First-principles data

[r2SCAN meta-GGA] bcc Sn, pressurized to 3 GPa: lattice constant a = 3.709 Å, density = 7.728 g/cm³, mean distance to the nearest neighbour = 3.212 Å, shortest distance from Sn to its first shell of neighbours = 3.212 Å, longest distance from Sn to its first shell of neighbours = 3.212 Å, change in volume = -5.059 % [experiment: Sn (β (white), I41/amd) at ambient pressure: density = 7.31 g/cm³ (293 K)]
[SOGGA] C15 PuPt2: net magnetic moment = 1.7 μB per atom
[r2SCAN meta-GGA] Ti3Ni4Ge4 [Immm], -0.5% biaxial strain in the (001) plane: volume = 14 Å³ per atom
[r2SCAN meta-GGA] cubic CsSnCl3 [Pm-3m]: bulk modulus = 26 GPa
[DFT (PBEsol)] La8O8Te3S [P4/mmm, tetragonal]: formation energy = -3.1 eV per atom
[PET-MAD-S 1.6 (machine-learned potential)] K5HCl4 [R-3m]: lowest optical phonon at the zone centre (negative if imaginary) = 46.31 cm⁻¹
[r2SCAN meta-GGA] Sc2S2Te [Immm, orthorhombic], ε_biax = +3% in the (001) plane, all other strains zero: mean electron effective mass = 0.90 electron masses
[DFT-LDA] NiHf [P31m]: density of states within about 0.4 eV of the Fermi level = 0.919 states/eV per atom
[DFT (PBEsol)] Pb2SnZnTe4 (lead tin zinc telluride) [P4/mmm, tetragonal]: density of states within about 0.2 eV of the Fermi level = 0.229 states/eV per atom
[MACE-MPA-0 (machine-learned potential)] A15 Mo3Ga: volume = 15 Å³ per atom [experiment: volume = 15.05 Å³/atom (2 K, diffraction)]
[rVV10] BiOF [R-3m], +4.5% shear strain between [1-100] and [0001]: energy relative to the unstrained cell = 3.649 meV/atom, shear stress = 1.636 GPa
[PET-OMat-S (machine-learned potential)] Sr-Cd-Ga compound SrCd3Ga2 [P6/mmm, hexagonal], constrained to the SrAg3Ga2 lattice: shear modulus (Hill average) = 23.50 GPa, Young's modulus (Hill average) = 63.96 GPa, elastic constant C11 = 102.3 GPa, elastic constant C12 = 51.19 GPa, elastic constant C13 = 68.91 GPa, elastic constant C33 = 115.4 GPa
[r2SCAN+SOC] Sr3CdO4 (strontium cadmium oxide) [Pm-3m, cubic]: volume = 16 Å³ per atom
[CAM-B3LYP] SC16 GaAs [Pa-3]: calculated smallest direct gap = 2.062 eV [experiment: GaAs (zincblende, F-43m): band gap = 1.4 eV]
[DFT (PBEsol)] KRbSn2O3 (potassium rubidium tin oxide) [R-3m, rhombohedral]: hole mass (harmonic mean over directions) = 0.180 m_e, median energy of the optical transitions = 4.150 eV
[HISS] VMo2C2 (vanadium molybdenum carbide) [R-3m, rhombohedral]: density of states within about 0.2 eV of the Fermi level = 0.386 states/eV per atom
[r2SCAN+rVV10] Si2C3 [Imm2, orthorhombic], pressurized to 1 GPa: lattice constant a = 2.733 Å, lattice constant b = 2.736 Å, lattice constant c = 27.40 Å, density = 2.988 g/cm³, mean distance to the nearest neighbour = 1.778 Å, shortest distance from C to its first shell of neighbours = 1.608 Å
[r2SCAN meta-GGA] B2 MnRh: formation energy = -0.4 eV per atom
[DFT (PBEsol)] Cs2MoBr5I [I4mm], -2.25% biaxial strain in the (001) plane: net magnetic moment = 0.2 μB per atom
[PET-OMat-S (machine-learned potential)] LiTi2C (lithium titanium carbide) [R-3m, rhombohedral]: shear modulus (Hill average) = 34.19 GPa, Young's modulus (Hill average) = 86.52 GPa, elastic constant C11 = 207.7 GPa, elastic constant C12 = 42.06 GPa, elastic constant C13 = 14.79 GPa, elastic constant C33 = 72.68 GPa
[r2SCAN meta-GGA] InCr4NiSe8 (indium chromium nickel selenide) [F-43m, cubic], +0.75% [001] uniaxial strain: net magnetic moment = 0.9 μB per atom
[r2SCAN+D3(BJ)-ATM] Ti-Ir compound Ti3Ir [P4/mmm, tetragonal]: density of states within about 0.2 eV of the Fermi level = 1.434 states/eV per atom, mean Fermi velocity = 2.915 10⁵ m/s, energy relative to the Pm-3n structure = 58.55 meV/atom
[DFT (PBEsol)] PdCo2Sn4 [C2/m] (remark: without LO-TO splitting): highest zone-center phonon frequency = 242 cm⁻¹
[PET-OMat-S (machine-learned potential)] VFeCoSi (vanadium iron cobalt silicide) [P4222, tetragonal]: volume = 11 Å³ per atom